Formation energy: calculated and measured

Ruddlesden-Popper Cs2CdCl4
- calculated, HSEsol: -1.808 eV/atom
- calculated, r2SCAN: -1.946 eV/atom
- calculated, PBEsol: -1.69 eV/atom
- lab: -1326 kJ/mol, or -1.963 eV/atom (formation enthalpy, powder, 298.1 K, solution calorimetry)

Pd2Ga (Pnma)
- calculated, PBE0: -0.815 eV/atom
- calculated, PBEsol: -0.674 eV/atom
- calculated, PBE: -0.63 eV/atom
- lab: -193.2 kJ/mol, or -0.6675 eV/atom (formation enthalpy, powder, direct synthesis calorimetry)
- lab: -193 kJ/mol, or -0.667 eV per atom (formation enthalpy, give or take 0.021, by high-temperature direct synthesis calorimetry)

EuF3 (Pnma)
- calculated, PBEsol: -3.677 eV/atom
- calculated, r2SCAN: -3.992 eV/atom
- calculated, PBE0: -3.886 eV/atom
- lab: -1612 kJ/mol, or -4.177 eV/atom (formation enthalpy)
- lab: -1638 kJ/mol, or -4.2442 eV/atom (formation enthalpy)
- lab: -1584 kJ/mol, or -4.104 eV/atom (formation enthalpy)
- lab: -1620 kJ/mol, or -4.198 eV/atom (formation enthalpy, orthorhombic)

Na2B8O13 (P21/c)
- calculated, HSE06: -2.505 eV/atom
- calculated, LDA: -2.676 eV/atom
- calculated, PBE: -2.402 eV/atom
- lab: -5902.8 kJ/mol, or -2.6599 eV/atom (formation enthalpy, 298 K)
- lab: -1413.2 kcal/mol, or -2.6645 eV/atom (formation enthalpy, 298 K)

orthorhombic BaCeO3 (Pnma)
- calculated, HSE06: -3.201 eV/atom
- calculated, PBE: -3.164 eV/atom
- calculated, r2SCAN: -3.428 eV/atom
- lab: -1688.6 kJ/mol, or -3.5002 eV/atom (formation enthalpy, perovskite, powder, 298 K, solution calorimetry)
- lab: -1690 kJ/mol, or -3.503 eV/atom (formation enthalpy, 298.15 K, solution calorimetry in HCl + KI)

ferroelectric NaNO2
- calculated, PBE0: -0.858 eV/atom
- calculated, PBE: -0.896 eV/atom
- calculated, PBEsol: -0.954 eV/atom
- lab: -358.65 kJ/mol, or -0.92929 eV/atom (formation enthalpy, 298 K)
- lab: -85.9 kcal/mol, or -0.931 eV/atom (formation enthalpy, 298 K)

CaZn13 (Fm-3c)
- calculated, r2SCAN: -0.189 eV/atom
- lab: -240 kJ/mol, or -0.178 eV/atom (formation enthalpy, D23)

low cristobalite (SiO2)
- calculated, LDA: -3.138 eV/atom
- calculated, PBEsol: -2.865 eV/atom
- calculated, PBE: -2.695 eV/atom
- lab: -909.5 kJ/mol, or -3.142 eV/atom (formation enthalpy, α-cristobalite, 298 K)